First-principles data

Experiment gives MoO3 (Pnma) a volume of 12.69 Å³/atom (diffraction). With PBEsol, we obtain for monoclinic beta-molybdenum trioxide a volume of 13.4 Å³ per atom.
With PBEsol, we obtain for Ta5TiC3 [P3m1] a density of states within about 0.2 eV of the Fermi level of 0.470 states/eV per atom.